First-principles data

According to r²SCAN, Hg substituting for Ga in D03 Fe3Ga (space group Fm-3m) (25% Hg) has a net μ_spin per cell of 31.74 μ_B and a highest spin magnetic moment among all atomic sites of 2.819 μ_B.
According to HISS, MnCoGe (space group P63/mmc) has a net μ_spin per cell of 55.02 μ_B and a highest spin magnetic moment among all atomic sites of 3.899 μ_B. Experiment gives MnCoGe (P63/mmc) an ordered moment of 2.4 μB (hexagonal Ni2In-type, for Mn, NMR).
At the r²SCAN level, Mn substituting for Sn in rock-salt SnSe (space group Fm-3m) (1 in 16) shows a net μ_spin per cell of 5.002 μ_B and a highest spin magnetic moment among all atomic sites of 4.447 μ_B.
According to PBEsol, a Sc-for-Nb substitution in NbVO5 (space group #62) (1 in 4) has a net μ_spin per cell of 1.974 μ_B and a highest spin magnetic moment among all atomic sites of 0.273 μ_B.
According to mBJ, a Zn-for-Al substitution (site 2 of 2) in KAlS2 (space group #5) (1 in 8) has a net μ_spin per cell of 1 μ_B and a highest spin magnetic moment among all atomic sites of 0.339 μ_B.
At the r²SCAN level, a N-for-O substitution (site 1 of 7) in LiCrP2O7 (lithium chromium pyrophosphate) (space group #4) (1 in 28) shows a net μ_spin per cell of 11 μ_B and a highest spin magnetic moment among all atomic sites of 2.560 μ_B.
At the r²SCAN level, Sn substituting for As in AsNbO4 (space group P-1) (1 in 6) shows a net μ_spin per cell of 1 μ_B and a highest spin magnetic moment among all atomic sites of 0.137 μ_B.
At the HSE06 level, a neutral Cs monovacancy in CsUTiTe5 (space group #51) (32-atom cell) shows a net μ_spin per cell of 8 μ_B and a highest spin magnetic moment among all atomic sites of 2.065 μ_B.
According to AM05, Ni substituting for Ir in NaBaIrH6 (space group F-43m) (1 in 4) (remark: doubtful) has a net μ_spin per cell of 0.392 μ_B and a highest spin magnetic moment among all atomic sites of 0.121 μ_B.
At the r2SCAN+rVV10 level, Sb substituting for Si in SiO2 (space group I-42d) (1 in 16) shows a net μ_spin per cell of 1 μ_B and a highest spin magnetic moment among all atomic sites of 0.156 μ_B.
At the Hartree-Fock level, an In-for-Zn substitution in La2ZnVO6 (space group #148) (1 in 4) shows a net μ_spin per cell of 5 μ_B and a highest spin magnetic moment among all atomic sites of 1.350 μ_B.
At the r²SCAN level, a neutral Co-on-Sb antisite (9-fold site) in Nb4Co5Sb5 (space group I-4) (28-atom cell) shows a net μ_spin per cell of 4 μ_B and a highest spin magnetic moment among all atomic sites of 2.238 μ_B.